DFT results

Compound; Symmetry; Case; Functional; Remark; Result; lab value
VMn2; I4/mmm; -; r2SCAN; -; "density 6.36 g/cm³; energy above competing phases -12 meV/atom; cohesive energy 3.87 eV/atom; states at Fermi level 0.47 per eV per atom"; -
Ba2InS3Br; Amm2; -; DD-RSH-CAM with spin-orbit coupling; -; theoretical band gap 3.93 eV; -
Cs2HgPdCl6; Fm-3m; -; r2SCAN+rVV10; -; "largest atomic moment 0.79 μB; magnetisation 0.00 T; size of the spin polarisation at Fermi level 0.0 %; lead of parallel spins over the best other order -54 meV per magnetic atom"; -
Sr3MgSiP4; C2; -; r2SCAN; -; magnetic moment 0.00 μB per atom; -
NaPt2AlO6; C2/m; -; r2SCAN+rVV10; -; bulk modulus 72 GPa; -
Rb2CoFeO4; Pc; -; r2SCAN+U; -; "largest atomic moment 3.64 μB; magnetisation 0.09 T; lead of parallel spins over the best other order -333 meV per magnetic atom"; -
PtS2 (platinum disulphide); C2/m; -; HSE06 with spin-orbit coupling; -; "excess of the least direct gap over the band gap by HSE06 with spin-orbit coupling 0.75 eV; narrowing of HSE06's band gap by spin-orbit coupling 0.03 eV"; -
LiHoF4 (holmium lithium fluoride); P4/nbm; -; r2SCAN+rVV10; -; volume 11.3 Å³ per atom; -
monoclinic LiVO3; C2/c; -; r2SCAN; -; theoretical band gap 3.42 eV; band gap 3.1 eV (powder, 295 K, diffuse reflectance)
(SCl2)(POCl3); P1; -; r2SCAN+D4; -; formation energy -0.85 eV per atom; -
Li2HfO3; C2/c; compare: structure; RPBE against the same structure; -; energy in RPBE above the lower structure in its try's report 8 meV per atom; -
Cs3CuCoO5; C2/m; -; PBEsol; -; "largest atomic moment 1.72 μB; magnetisation 0.00 T; lead of parallel spins over the best other order -3 meV per magnetic atom"; -
layered perovskite dirubidium manganese tetrafluoride; -; -; r2SCAN; -; theoretical least direct gap 3.25 eV; -
Y2Co2I; P63/mmc; -; r2SCAN; the magnetic order is undecided; magnetic moment 0.56 μB per atom; -
SrBe2As2; P-3m1; non-spin-polarized; r2SCAN; -; volume 19.1 Å³ per atom; -
Dy2O3; P-3m1; -; r2SCAN; -; volume 13.5 Å³ per atom; Dy2O3 (Ia-3): volume 15.01 Å³/atom (diffraction)
KZnP3O9; R3; -; r2SCAN; -; formation energy -2.21 eV per atom; -
AsP3S4; R3m; -; r2SCAN+D4; -; magnetic moment 0.00 μB per atom; -
LiC3I; P-3; -; HSE06; -; theoretical band gap 0.00 eV; -
LaCu2As2; I4/mmm; -; r2SCAN; -; "density 7.39 g/cm³; energy above competing phases 48 meV/atom; cohesive energy 4.25 eV/atom; states at Fermi level 0.29 per eV per atom"; -
Fe3Si2O8; C2/m; -; r2SCAN+U; -; formation energy -2.22 eV per atom; -
Co2AsO6; C2/m; element: Li; r2SCAN+U; -; "mean voltage of filling it with Li 4.76 V; capacity on filling it with Li 91 mAh/g"; -
CsCd3AlTe5; Cm; -; r2SCAN; -; magnetic moment 0.00 μB per atom; -
BaFe2P2; I4/mmm; -; r2SCAN; -; volume 19.3 Å³ per atom; volume 18.35 Å³/atom (diffraction)
ZnMnSbF7; P1; -; r2SCAN+rVV10; -; formation energy -2.64 eV per atom; -
TbGa2; P6/mmm; -; PBE; -; volume 21.2 Å³ per atom; volume 20.94 Å³/atom (diffraction)
Ag(IO3)2; P21; -; r2SCAN+rVV10; -; "largest atomic moment 0.47 μB; magnetisation 0.00 T; lead of parallel spins over the best other order -2.1 meV per magnetic atom"; -
LiMnO2; C2/m; -; PBE; -; "density 4.12 g/cm³; energy above competing phases 8 meV/atom; cohesive energy 4.80 eV/atom"; LiMnO2 (orthorhombic, Pmmn): density 4.2 g/cm³
Cs2AgAuCl6; P4/mmm; -; r2SCAN+rVV10; -; theoretical band gap 0.00 eV; -
YbCd2P2; P-3m1; -; r2SCAN; -; formation energy -0.72 eV per atom; -
SrTeO2F4; P21/m; -; HSE06; -; theoretical band gap 4.91 eV; -
UZr2Nb2; R-3m; -; PBE; -; "density 9.88 g/cm³; energy above competing phases 140 meV/atom; cohesive energy 6.39 eV/atom; states at Fermi level 1.09 per eV per atom"; -